{"compound": "Al₂GeS", "space_group": "No. 122", "method": "optB88-vdW", "calculated smallest direct gap [eV]": 1.598}
{"compound": "Ti₃GaC", "space_group": "No. 221", "system": "(001) biaxial strain, ε = +1.5%", "method": "HSE06", "density of states within about 0.2 eV of the Fermi level [states/eV per atom]": 0.461, "energy relative to the unstrained cell [meV/atom]": 7.802, "mean in-plane stress, positive in tension [GPa]": 5.646}
{"compound": "NaCdPbSb", "space_group": "No. 216", "method": "PBEsol", "energy of formation [eV/atom]": -0.1}
{"compound": "Co₂NiAl₃", "space_group": "No. 123", "method": "PET-OMat-S (machine-learned potential)", "volume [Å³/atom]": 12}
{"compound": "Rb₃RhO₄", "space_group": "No. 139", "method": "vdW-DF2", "net moment [μB/atom]": 0.2}
{"compound": "C₃₀H₁₆N₉", "space_group": "No. 2", "system": "at p = 1 GPa", "method": "r2SCAN+D3(BJ)", "remark": "doubtful: the gap is so narrow that the bands may be crossed or inverted", "calculated band gap [eV]": 0.1}
{"compound": "cubic perovskite BaZrO₃", "system": "(110) biaxial strain, ε = -3%", "method": "TM", "volume [Å³/atom]": 14, "lab value": "unstrained BaZrO3 (Pm-3m): volume 14.73 Å³/atom (diffraction)"}
{"compound": "FePdCu₂", "space_group": "No. 119", "system": "moments aligned ↑↑↓", "method": "r2SCAN", "net moment [μB/atom]": 0.3}
{"compound": "LaIr2Sn2", "space_group": "I4/mmm", "method": "r2SCAN", "volume [Å³/atom]": 22}
{"compound": "BaLa₄Y₄", "space_group": "No. 139", "system": "using the BaSr₄Y₄ cell parameters", "method": "PBEsol", "density of states within about 0.2 eV of the Fermi level [states/eV per atom]": 1.819}
{"compound": "V₅Se₄", "space_group": "No. 87", "method": "CHGNet 0.3.0 (machine-learned potential)", "volume [Å³/atom]": 16}
{"compound": "Sn2MnSe3S3", "space_group": "Cm", "method": "r2SCAN+rVV10", "lattice constant a [Å]": 13.60, "lattice constant b [Å]": 3.666, "lattice constant c [Å]": 8.762, "density [g/cm³]": 4.945, "mean distance to the nearest neighbour [Å]": 2.519, "β of the conventional cell [°]": 105.9}
{"compound": "In₃Se", "space_group": "No. 166", "method": "HSE06", "volume [Å³/atom]": 27}
{"compound": "TiSnS2Se2", "space_group": "Cm", "method": "rVV10", "density of states within about 0.2 eV of the Fermi level [states/eV per atom]": 0.238, "shear modulus (Hill average) [GPa]": 15.74, "Young's modulus (Hill average) [GPa]": 40.71, "Poisson's ratio (Hill average)": 0.294}
{"compound": "Fe₃Al", "space_group": "No. 139", "system": "-3% (001) biaxial strain, out-of-plane dimension fixed", "method": "OFR2", "net moment [μB/atom]": 1.4, "lab value": "unstrained Fe3Al (Fm-3m): saturation moment per atom 1.3 μB"}
{"compound": "Ti₄PtNiAl₆", "space_group": "No. 44", "method": "optB88-vdW", "density of states within about 0.4 eV of the Fermi level [states/eV per atom]": 0.722}